DFT results

We ran r2SCAN on tetragonal hafnium dioxide (HfO2) [P4_2/nmc] (ε_biax = -2.4% in the (100) plane) (remark: without LO-TO splitting) and found that its ω_max(Γ) is 699 cm-1. Experimentally, unstrained HfO2 (P21/c) has a highest zone-centre phonon of 773 cm⁻¹ (Raman scattering).

We ran HISS on orthorhombic magnesium dititanate (MgTi2O5) [Cmcm] (same cell size and shape as MgHf2O5) and found that its calculated direct band gap is 4.895 eV. Experimentally, unstrained MgTi2O5 (pseudobrookite, Cmcm) has a band gap of 3.4 eV.

We ran r2SCAN on tetragonal Sr2Ca2Bi2S [I4/mmm] (-1.5% uniaxial deformation along [001]) (remark: without LO-TO splitting) and found that its ω_max(Γ) is 388 cm-1.

When tetragonal Mg2La3Ag [P4/mmm] is calculated with PET-OMat-S (machine-learned potential), the c44 is 26.03 GPa, the ν_VRH is 0.310, the polycrystalline P-wave velocity is 3.326 km/s, the v_t (polycrystal) is 1.746 km/s and the Debye temperature derived from elastic moduli is 186.8 K.